First-principles data

VOClBr (Imm2), sheet, 2 layers | vdW-DF-C09 | net magnetization 0.25 μ_B/atom
NbWS2Se2 (Cm), Sb_S (next to 2 Nb and 1 W), 1 in 12 | optB88-vdW (remark: doubtful: the average over energy may be far from the value at the Fermi level itself, and can even change the other way) | density of states N(E) averaged over approximately EF ± 0.4 eV 0.437 states/eV per atom
GaAlP2 (R3m) | DFT (PBEsol) | mean atomic volume 20.3 Å3/atom
WCrSi4 (C2/m), (100) surface, 7.7 Å film | SevenNet-l3i5 (machine-learned potential) | surface energy per unit area 1.57 J/m2
MnWSi2 (Amm2), (010) face, 9.0 Å film | DFT (PBEsol) (remark: doubtful) | average nearest-neighbor distance 2.359 Å | distance between the top and bottom atomic planes of the slab 7.760 Å | shortest interatomic contact 2.311 Å
Zn2SSe (P3m1), (11-20) surface, 5.8 Å film | HSE06@PBE | calculated electronic band gap 3.61 eV
HfO2 (Pca21), (100) surface, 10.5 Å film | HSE06@PBE | electron affinity (EA) 2.38 eV; vs observed: HfO2 (phase not stated): electron affinity = 2.5 eV
WMoSe4 (Pmma), sheet, 1 layer | HSE06@PBE | calculated electronic band gap 2.02 eV; vs observed: Mo0.5W0.5Se2 (monolayer, P63/mmc): optical gap = 1.65 eV (monolayer, 12 K, photoluminescence)